Simulation summary

We ran PET-OMAD-S (machine-learned potential) on In2Ga5P7 (space group R3m) and found that its cell volume per atom is 22 Å3/atom. When Zn4TeSe3 (space group P-43m) (at 2 GPa) is calculated with r²SCAN+D3(BJ), the cell volume per atom is 23 Å3/atom. We ran PBEsol on tetrataenite (NiFe) (-1.5% (100) biaxial strain) and found that its cell volume per atom is 11 Å3/atom. Experiment gives unstrained NiFe (P4/mmm) a volume of 11.49 Å³/atom (diffraction). We ran PBEsol on ZrSiC2 (space group P63mc) (+2% (0001) biaxial strain) and found that its cell volume per atom is 14 Å3/atom. When scandium phosphide (space group Fm-3m) (at 16 GPa) is calculated with PET-OMat-S (machine-learned potential), the cell volume per atom is 16 Å3/atom. Measurements on ScP (Fm-3m) at ambient pressure find a volume of 18.74 Å³/atom (diffraction). We ran PBEsol on BaSb2 (space group P21/m) ([001] axis strained uniaxially by +1.2%) and found that its cell volume per atom is 34 Å3/atom. We ran PET-MAD-S 1.6+D3(BJ) (machine-learned potential) on ZrTi3O8 (space group P-4m2) and found that its cell volume per atom is 12 Å3/atom. When WMo2 (space group P-3m1) is calculated with EAM (force field), the cell volume per atom is 16 Å3/atom. When Sr2PbTiO6 (space group P4mm) is calculated with PBE, the cell volume per atom is 15 Å3/atom. When Ga4AlAs5 (space group Imm2) ([010] axis strained uniaxially by +2.25%) is calculated with GFN1-xTB (tight binding), the cell volume per atom is 24 Å3/atom. We ran PET-MAD-S 1.6+D3(BJ) (machine-learned potential) on Mg2CdZn2Te5 (space group Imm2) (-0.75% (010) biaxial strain) and found that its cell volume per atom is 31 Å3/atom. When alpha-quartz SiO2 (space group P3121) (-3% biaxial strain in the (0001) plane) is calculated with PBEsol, the cell volume per atom is 12 Å3/atom. As measured, unstrained SiO2 (P3221) has a volume of 12.57 Å³/atom (diffraction). We ran GFN1-xTB (tight binding) on Ga5P4As (space group R3m) (at 1 GPa) and found that its cell volume per atom is 22 Å3/atom. When MoReS3Se (space group P3m1) (-1.5% (0001) biaxial strain) is calculated with PBE+D3(BJ), the cell volume per atom is 17 Å3/atom. We ran PBEsol on PbHgSSe (space group R3m) and found that its cell volume per atom is 31 Å3/atom. When Ag2Cu2OS (space group Cmm2) ([100] axis strained uniaxially by -1%) is calculated with SevenNet-l3i5 (machine-learned potential) (remark: doubtful: it relaxed to a cell whose proportions differ from the given one's by over 8%), the cell volume per atom is 18 Å3/atom.